ScPd2AgGa2(10-10) surface (space group #164), thickness t = 7.6 Å by r2SCAN meta-GGA -> density of states within about 0.2 eV of the Fermi level 0.576 states/eV per atom
V4Cr3Mo2 (space group Cm) by DFT (PBEsol) -> density of states within about 0.4 eV of the Fermi level 0.763 states/eV per atom, energy of mixing from V4Mo5 and V4Cr5 in the C2/m structure 27.90 meV/atom
YTi2Co2 (space group I4/mmm), (100) surface, 4.1 Å film by DFT (PBEsol) -> surface energy 1.81 J/m2
In5Sn6 (space group #12) by PET-OMAD-S (machine-learned potential) (remark: doubtful: it relaxed to a cell whose proportions differ from the given one's by over 8%) -> bulk modulus 42 GPa
lime (calcium oxide), Sc incorporated on the Ca sublattice (Sc_Ca), dopant: Sc, 12.5% by r2SCANh -> calculated widest gap near the Fermi level 4.406 eV, calculated gap between filled and empty levels 0.000 eV [expt.: undoped CaO (Fm-3m): optical gap 6.9 eV (at an unstated temperature)]
Ru3AuAl4 (space group #47), Co incorporated on the Ru sublattice (Co_Ru) (14-fold site), 1-in-12 replacement by PET-OMat-S (machine-learned potential) -> substitution energy 0.54 eV
uranyl fluoride, S incorporated on the F sublattice (S_F) in a sheet, 1-in-14 replacement by BEEF-vdW (remark: doubtful: the result may have an error that comes from the set-up or the analysis) -> ionization potential 8.98 eV
SrCaHgP2 (space group #36) by HSE06 hybrid DFT -> lattice constant a 4.259 Å, lattice constant b 16.79 Å, lattice constant c 6.957 Å, density 5.211 g/cm³, mean distance to the nearest neighbour 2.753 Å, shortest distance between two atoms 2.589 Å
MnFe3Ni2 (space group P4mm), (110) surface, 4.0 Å film by r2SCAN meta-GGA -> density of states within about 0.2 eV of the Fermi level 0.638 states/eV per atom, spin polarisation near the Fermi level -47.81 %, largest spin moment on one atom 4.070 μB
PdAuSnSb, (11-20) slab, roughly 8 Å in thickness, outermost Sn sites occupied by Si by optPBE-vdW -> density of states within about 0.2 eV of the Fermi level 0.386 states/eV per atom
Sr2TaO4 (space group I4/mmm) by MACE-MPA-0 (machine-learned potential) -> volume 14.8 Å³/atom
TaNb4VC3 (space group #156), neutral antisite Ta on the vanadium sublattice (Ta_V), 36-atom cell, chemical potentials of the pure elements by optB88-vdW (remark: doubtful: it includes the strain energy of another functional's geometry) -> formation energy -0.32 eV
TaSiGe (space group #151) by HSE06 hybrid DFT -> calculated band gap 0.00 eV [expt.: TaSiGe (phase not stated): band gap 0 eV (metallic, no gap)]
ZrPtPdIn (space group F-43m), neutral Zr-on-Pt antisite, 32-atom cell, from the pure elements by r2SCAN meta-GGA -> formation energy 2.46 eV
Cr4Ru, (100) slab, ~10 Å thick ({210} of the parent cubic lattice) by HSE06 hybrid DFT -> work function 4.28 eV
stannite Ag2CdGeSe4(100) surface, thickness t = 5.9 Å by HSE06 hybrid DFT -> surface energy 0.46 J/m2